Computed values

MnPd2Sb [P4/mmm], ferromagnetic (100) planes stacked antiferromagnetically by PW91 => density of states within about 0.4 eV of the Fermi level 0.599 states/eV per atom, largest spin moment on one atom 3.979 μB [measured: MnPd2Sb (Fm-3m): ordered moment = 4.4 μB (for Mn, magnetic and neutron diffraction study)]
InGa2AlO6 [R3], -1.5% biaxial strain in the (0001) plane by DFT-LDA => theoretical smallest direct gap 2.913 eV
Pb4Sn3Se7 [R-3m], 14% unlike-species pairs, R-3m ordering by MACE-MPA-0 (machine-learned potential) => energy relative to the R-3m order with 43% unlike pairs -0.451 meV/atom
LaNaO2 [R-3m], same cell size and shape as LaCuO2 by B3LYP => theoretical smallest direct gap 3.450 eV
Re2Si [I4/mmm] by PET-OMAD-S (machine-learned potential) (remark: without LO-TO splitting) => highest zone-center phonon 350 cm-1
Pb2HfZrO6 [R3m], at 6 GPa by rev-vdW-DF2 => theoretical band gap 2.96 eV
Li2BaTa2O7 [I4/mmm] by DFT (PBEsol) => elastic Debye temperature 484.2 K
WMoN2 [P6_3/mmc], under uniaxial strain of +0.75% in the [0001] direction by r2SCAN meta-GGA => density of states within about 0.2 eV of the Fermi level 0.341 states/eV per atom
TiTa [Cmmm] by PET-OMAD-S (machine-learned potential) => energy relative to the P-6m2 structure -65.54 meV/atom
TaNbO5 [Pm], +2% axial strain along [001] at fixed cross-section by DFT-LDA => longest distance from O to its first shell of neighbours 2.274 Å
GeSSe, two-dimensional crystal, same cell size and shape as SnSSe by TPSS => electron affinity 5.89 eV
α-Sn [Fd-3m], (001) in-plane biaxial strain of -1.5% by PET-OMat-S (machine-learned potential) => volume 36.3 Å³/atom [measured: unstrained Sn (Fd-3m): volume = 34.19 Å³/atom (diffraction)]